DFT results

At the GW (G0W0 from r2SCAN) level, HfGeN2O (space group Cc, No. 9) shows a calculated E_g of 4.91 eV.

According to PBEsol+DMFT, Hf2VS6 (space group R-3, No. 148) has a largest lasting magnetic moment of any d shell in the paramagnetic regime of 1.033 μ_B, a largest instantaneous d-electron local moment of 1.904 μ_B and an effective mass enhancement of 1.919.

According to PET-OMat-S (machine-learned potential), Mn2Ga2Si (space group P-3m1) (-3% biaxial strain in the (0001) plane) has an E_strain of 20.26 meV/atom and a mean in-plane stress σ_∥ (positive = tensile) of -7.553 GPa.

At the PET-OMat-S (machine-learned potential) level, Os5Ir (space group Amm2, No. 38) (remark: without LO-TO splitting) shows a maximum zone-center phonon frequency (no LO-TO splitting) of 209 1/cm.

At the DD-r2SCANH level, InGaO3 II shows a calculated direct band gap of 4.372 eV. In experiments on InGaO3 (β-Ga2O3 type, C2/m), the band gap is 3.3 eV (approximate).

According to rev-vdW-DF2, rhombohedral MoS2 (+6.75% shear, axes [11-20] and [0001]) has a calculated direct band gap of 1.704 eV.

At the r²SCAN level, CrPt4AuP (space group P4/mmm, No. 123) shows a c13 of 156.9 GPa, a c33 of 293.9 GPa, a c44 of 42.03 GPa, a maximum local spin moment of 3.686 μ_B, a ν_H of 0.385 and an isotropic aggregate V_P of 4.137 km/s.

According to SOGGA, HfCo3Si4 (space group Pm, No. 6) has a DOS within ~0.2 eV of E_F of 0.572 states/eV per atom.

At the PBEsol+DMFT level, MnNi2 (space group P21/m, No. 11) (+3% uniaxial deformation along [100]) shows a largest lasting magnetic moment of any d shell in the paramagnetic regime of 3.166 μ_B and a largest instantaneous d-electron local moment of 3.417 μ_B.

According to r²SCAN, TaMo7 (space group P4/mmm, No. 123) (-0.8% uniaxial deformation along [110]) has an E_strain of 1.392 meV/atom and a uniaxial normal stress (compression negative) of -3.326 GPa.

At the PBEsol+DMFT level, CoPd (space group Pmma, No. 51) ((001) biaxial strain, ε_∥ = +3%, ε_⊥ = 0) shows a largest lasting magnetic moment of any d shell in the paramagnetic regime of 1.800 μ_B and a largest instantaneous d-electron local moment of 1.956 μ_B.

At the PET-OMAD-S+D3(BJ) (machine-learned potential) level, HfSn3S6Se2 (space group P3m1) shows a c44 of 15.27 GPa and a ν_H of 0.252.

At the r²SCAN level, CsKIn2F6 (space group R3, No. 146) (+0.8% (10-10) biaxial strain) (remark: doubtful) shows a m_h* (harmonic average over directions) of 1.846 m_0.

According to GGA-PBEsol, BiAsS4 (space group I-4) (remark: doubtful: the cell is unstable against strain in DFT) has a bulk modulus of 31 GPa.

According to r²SCAN, GaIn5As3Sb3 (space group Pmm2, No. 25) (uniaxial strain ∥ [100]: +3.6%, transverse dimensions constant) has an average nearest-neighbour interatomic distance of 2.674 Å, a minimum first-shell distance around Sb of 2.665 Å and a longest Sb–X distance (X = first-shell neighbor) of 2.856 Å.

At the LDA level, CSe2 (space group P42/mnm, No. 136) (at a pressure of 2 GPa) shows an average volume per atom of 22.7 Å3/atom.

According to r2SCAN+rVV10, MnSe2 (space group P-3m1, No. 164) (up-up-down spin configuration) has a net magnetization of 0.35 Bohr magnetons per atom. In experiments on MnSe2 (P-3m1), the saturation moment per atom is 1.3 μB (monolayer, film, approximate, MBE-grown on GaSe-seeded GaAs).

At the GGA-PBEsol level, TiOF2 (space group P4/mmm, No. 123) shows a calculated direct band gap of 2.174 eV.

At the r²SCAN level, MoP2 (space group Cmc21, No. 36) (+1.5% uniaxial deformation along [100]) shows a length of lattice vector a of 3.210 Å, a cell parameter along the b axis of 11.17 Å, a c-axis length of 4.981 Å, a density of 5.873 g/cm3, an average nearest-neighbour interatomic distance of 2.269 Å and a minimum first-shell distance around P of 2.159 Å. In experiments on MoP2 (Cmc21), a = 3.13, b = 11.12 Å (single crystal, single-crystal X-ray diffraction, on the paper's own axes).

At the GGA-PBEsol level, YAgGa (space group C2/m) shows an E_form of -0.55 eV/atom.

At the GGA-PBEsol level, MgPb3TeS2Se (space group P1, No. 1) (at a pressure of 0.5 GPa) shows a calculated direct band gap of 0.879 eV.

According to GGA-PBEsol, FeNi6 (space group R-3m, No. 166) has a net magnetization of 0.88 Bohr magnetons per atom.

According to r2SCAN0, Sr6CSCl6 (space group P4/mmm, No. 123) has a calculated E_g of 0.57 eV.

According to rVV10, C26H10N4 (space group P-1, No. 2) (at a pressure of 8 GPa) (remark: doubtful: the cell isn't fully relaxed; without LO-TO splitting) has a maximum zone-center phonon frequency (no LO-TO splitting) of 3202 1/cm.

According to r2SCAN+D3(BJ), InGa5Te3Se3 (space group Cm, No. 8) (+0.5% (001) biaxial strain) has a m_h* (harmonic average over directions) of 0.432 m_0, an E_strain of 0.213 meV/atom and a mean in-plane stress σ_∥ (positive = tensile) of 0.338 GPa.

According to GGA-PBEsol, Ba5Sb2OTe (space group P4/mmm, No. 123) has a VRH shear modulus G of 19.78 GPa, a polycrystalline Young's modulus (Hill) of 50.09 GPa, a c11 of 70.82 GPa, a c12 of 21.42 GPa and a c13 of 18.45 GPa.

At the r²SCAN level, FeTlO3 (space group R-3, No. 148) (+2.25% shear, axes [1-100] and [11-20]) (remark: doubtful: two programs disagree under PBEsol) shows an optical extinction coefficient at a wavelength of 193 nm of 1.602.

At the PBEsol+DMFT level, CoTiF6 (space group Fm-3m, No. 225) (cell parameters taken from MnTiF6) (remark: doubtful: differences from other cells or methods may come from unequal k-meshes, smearings or other settings) shows a calculated E_g of 2.54 eV.

At the vdW-DF2 level, ZrRu2N (space group P4/nmm, No. 129) (cell parameters taken from ZrNb2N) shows a DOS within ~0.2 eV of E_F of 1.053 states/eV per atom, a spin polarization near E_F of 16.64 % and a maximum local spin moment of 0.702 μ_B.

At the optB88-vdW level, CBrN (space group Pmmn, No. 59) (-0.8% (010) biaxial strain) shows a calculated direct band gap of 4.989 eV.

According to PBEsol+DMFT, Ti4CN (space group I-4m2) has a largest lasting magnetic moment of any d shell in the paramagnetic regime of 0.089 μ_B, a largest instantaneous d-electron local moment of 1.573 μ_B and an effective mass enhancement of 1.190.

At the MACE-MPA-0 (machine-learned potential) level, Ca3MgSi6 (space group Pm) (remark: doubtful: it relaxed to a cell whose proportions differ from the given one's by over 8%) shows a lowest optical-branch frequency at the BZ center (negative for an imaginary mode) of 41.09 1/cm.